First-principles data

crystal & space group & system & functional & remark & computed band gap E$_{g}$ [eV] & expt. \\
\hline
Fe$_{3}$Cu & Pmm2, #25 & - & BEEF-vdW & - & 0.0 & - \\
Ti$_{4}$SeTe$_{7}$ & P3m1, #156 & - & HSE & doubtful: the gap is so narrow that the bands may be crossed or inverted & 0.1 & - \\
BiInS$_{3}$ & R3m, #160 & using the BiInSe$_{3}$ cell parameters & HISS+SOC & - & 1.6 & BiInS3 (Pnma): band gap = 1.3 eV (film, 500 nm, optical absorption) \\
AuPd$_{2}$CuSn$_{2}$ & P3m1, #156 & +1% strain along [1$\bar{1}$00], no Poisson relaxation & GGA-PBEsol & - & 0.0 & - \\
PbRu2S6 & P-31m & at 6 GPa & PBEsol+DMFT & doubtful: the k-points may have missed a band edge, or a crossing of bands & 0.2 & - \\
Ti2NbSb & Ama2 & - & v2-sregTM & - & 0.0 & - \\
Mg$_{5}$Pd$_{4}$Fe & P4/mmm, #123 & - & rMGGAC & - & 0.0 & - \\
ZrMo5 & Cmmm & - & HSE & - & 0.0 & - \\
RuN3O3I & P63mc & - & DD-RSH-CAM+SOC & - & 3.3 & - \\
InAlO$_{3}$ & R3c, #161 & ε$_{biax}$ = -1% in the (10$\bar{1}$0) plane & HSE & - & 4.1 & - \\
CH$_{4}$N$_{2}$Se & P4/nmm, #129 & - & GLLB-SC & - & 6.0 & - \\
Al$_{6}$Te$_{2}$Se$_{3}$S & P3m1, #156 & ε$_{biax}$ = +1% in the (0001) plane & rev-vdW-DF2 & - & 0.9 & - \\
Pd$_{5}$NiGe$_{4}$ & Pm, #6 & -1.5% uniaxial deformation along [100] & HSE12s & - & 0.0 & - \\
ScO2 & C2/m & - & HISS & - & 6.1 & - \\
BeHgZn₂Se₄ (beryllium mercury zinc selenide) & R3m & +3% axial strain along [0001] at fixed cross-section & HSE & - & 1.1 & - \\
Mn$_{4}$NiC$_{2}$As & P$\bar{6}$m2, #187 & - & HISS & - & 0.0 & - \\